Calculated properties

With r²SCAN0, we obtain for Al14Ca12O33 (I-4) (remark: the highest of several in any direction) a LO phonon at Γ of 959 cm⁻¹.
With vdW-DF-cx, we obtain for Li2MoO6Te (P21/c) a volume of 12.1 Å³/atom. When it is measured, the volume is 12.17 Å³/atom (293 K, diffraction).
With B3LYP, we obtain for YAg2 (I4/mmm) a formation energy of -0.40 eV/atom. Experiment gives it a formation enthalpy of -79.8 kJ/mol (high-temperature direct synthesis calorimetry).
With OFR2, we obtain for bixbyite-type S3Tm2 a volume of 23.8 Å³/atom. Experimentally, S3Tm2 (Ia-3) has a volume of 24.35 Å³/atom (diffraction).
Calculations on Cr2O4Zn (Fd-3m) with revTPSS yield an elastic constant C33 of 256 GPa, an elastic constant C44 of 71.1 GPa and an elastic constant C66 of 71.1 GPa.
Calculations on GaNdO3 (Pnma) with r²SCANh yield a volume of 11.5 Å³/atom. Measurements on it find a volume of 11.44 Å³/atom (diffraction).
Calculations on Rb2CuCl4 (Cmce) with PBE+D3 yield an elastic constant C33 of 26.4 GPa, an elastic constant C44 of 12.9 GPa and an elastic constant C66 of 4.3 GPa.
With vdW-DF3-opt2, we obtain for Cu2InMn (Fm-3m) a lattice constant a of 6.145 Å. Measurements on Cu2InMn (Fm-3m) find a = 6.206 Å (L21, 298 K).
With optB88-vdW, we obtain for L10 FePt a lattice constant a of 2.730 Å and a lattice constant c of 3.758 Å. In experiments on FePt (P4/mmm), a = 2.719, c = 3.722 Å (ordered FePt, small tetragonal cell).
With r²SCAN0, we obtain for wurtzite BeO (P63mc) a lattice constant a of 2.675 Å and a lattice constant c of 4.342 Å. Experimentally, it has a = 2.698, c = 4.377 Å (bromellite (zincite type), 299 K, X-ray diffraction).
With AM05, we obtain for NbAu2 (P6/mmm) a lattice constant a of 4.614 Å and a lattice constant c of 2.724 Å. In the lab, it shows a = 4.63, c = 2.73 Å (diffraction).
Calculations on 1T-Se2Ti with BEEF-vdW, Reuss's bound, as under hydrostatic pressure yield a bulk modulus of 9 GPa.